DFT results

Q: What does hybrid DFT (HSE06) give for the NaCrF6(001) surface (Fm-3m) (4.1 Å thick)?
A: The electron affinity (EA) is 7.06 eV.

Q: What does hybrid DFT (HSE06) give for the (100) surface plane of okayamalite (Ca2B2SiO7) (3.5 Å thick)?
A: The ionisation energy is 7.00 eV.

Task: estimate the PET-MAD-S 1.6+D3(BJ) (machine-learned potential) result for Cs2LiSb (Cmcm).
Answer: E_f -0.60 eV atom⁻¹

Q: What does hybrid DFT (HSE06) give for the Rb2AuCl(10-10) surface (R-3m) (5.4 Å thick)?
A: The surface energy is 0.17 J m⁻².

Q: What does BEEF-vdW give for Ca3LaInSnGe4 (Pm)?
A: The E_f is -0.59 eV atom⁻¹.

Task: estimate the r2SCAN+D3(BJ) result for CsCaP (P4/nmm).
Answer: calculated width of the largest electronic gap close to EF 1.910 eV and calculated gap between the highest occupied and lowest unoccupied levels 1.910 eV

Q: What does DFT (LDA) give for the (001) surface of Ni2Al5 (C2/c) (16.5 Å film)?
A: The work function is 4.60 eV.

Task: estimate the hybrid DFT (HSE06) result for W_Zr (next to 4 Au, 4 In and 4 Zr) in Zr3Au2In (P4/mmm) (1-in-12 replacement) (remark: doubtful).
Answer: substitution energy 2.38 eV

Task: estimate the r2SCAN+rVV10 result for the ZrGeO4(110) surface (I41/amd) (11.9 Å thick).
Answer: ionisation energy 8.10 eV

Task: estimate the DFT (r2SCAN) result for Ga7P4As3 (Cm).
Answer: calculated width of the largest electronic gap close to EF 1.652 eV and calculated gap between the highest occupied and lowest unoccupied levels 1.652 eV

Task: estimate the DFT-PBEsol result for the (010) surface of SrLaAu3 (Cmcm) (14.3 Å film).
Answer: density of states within about 0.2 eV of the Fermi energy 0.612 states/eV per atom

In the lab, Cd2SnO4 (Pbam) shows a = 5.546, b = 9.888, c = 3.193 Å (diffraction, on the paper's own axes).
Q: What does hybrid DFT (HSE06) give for Cd2SnO4 (Pbam)?
A: The cell parameter a is 5.568 angstrom, the lattice parameter b is 9.969 angstrom, the lattice parameter c is 3.194 angstrom, the mass per unit volume is 7.633 g/cm^3, the ⟨dNN⟩ is 2.122 angstrom and the separation of the closest pair of atoms is 2.047 angstrom.

Task: estimate the DFT-PBEsol result for the (010) surface of La2PdGe2 (C2/m) (6.6 Å film).
Answer: surface energy 1.30 J m⁻²

Task: estimate the vdW-DF3-opt2 result for Ag8Cu (C2/m) (remark: doubtful: it includes the strain energy of another functional's geometry).
Answer: E_f 0.03 eV atom⁻¹

Q: What does DFT (r2SCAN) give for Sn_Ga (12-fold site) in ScPt2Ga7 (Fmmm) (1-in-21 replacement)?
A: The cell parameter a is 5.982 angstrom, the lattice parameter b is 5.985 angstrom, the lattice parameter c is 19.61 angstrom, the ⟨d⟩ from the doped site to its 12 NNs is 2.992 angstrom and the ΔV/V (per-atom volumes) is 1.641 %.

Task: estimate the optPBE-vdW result for the (010) surface of LaIrAl (Pnma) (4.2 Å film).
Answer: work function 2.62 eV

Task: estimate the HSEsol+SOC result for a thin (10-10)-oriented layer of Hf2AlB6 (~9 Å slab cut parallel to {11-20} of the hexagonal parent structure, with Nb occupying the outermost Hf sites).
Answer: calculated E_gap 0.00 eV

Q: What does DFT-PBEsol give for the Ni5Si(010) surface (Cmmm) (5.1 Å thick)?
A: The ⟨dNN⟩ is 2.375 angstrom, the extent of the slab's atomic coordinates along the surface normal is 3.240 angstrom and the separation of the closest pair of atoms is 2.373 angstrom.

Q: What does hybrid DFT (HSE06) give for Ga substituting for Sn in BaSnO3 (Imma) (1 in 6) (remark: doubtful)?
A: The net μ_spin per cell is 0.000 Bohr magnetons and the maximum atom-resolved spin moment is 0.113 Bohr magnetons.

Q: What does BLYP give for Cu_Ni in Ba3NiO4 (R-3c) (1-in-4 replacement)?
A: The net μ_spin per cell is 7 Bohr magnetons and the maximum atom-resolved spin moment is 1.284 Bohr magnetons.

Q: What does DFT-PBEsol give for Sb substituting for Se in zinc-blende MgSe (F-43m) (1 in 27)?
A: The net μ_spin per cell is 1 Bohr magnetons and the maximum atom-resolved spin moment is 0.328 Bohr magnetons.

Task: estimate the PBEsol+DMFT result for V substituting for Cu in Cu (Fm-3m) (12.5% V).
Answer: largest long-lived d-shell local moment in the paramagnetic state 2.911 Bohr magnetons and largest instantaneous d-electron local moment 3.202 Bohr magnetons

Q: What does r2SCAN+rVV10 give for a two-dimensional (2D) nanosheet of TaMoSe3Te (Cm) (2-layer)?
A: The cleaving energy is 0.36 J m⁻².

Q: What does DFT-PBEsol give for Ta_Zr (15-fold site) in Zr5Ge3 (P63/mcm) (doped with 10% tantalum)?
A: The density of states within about 0.4 eV of the Fermi energy is 0.593 states/eV per atom.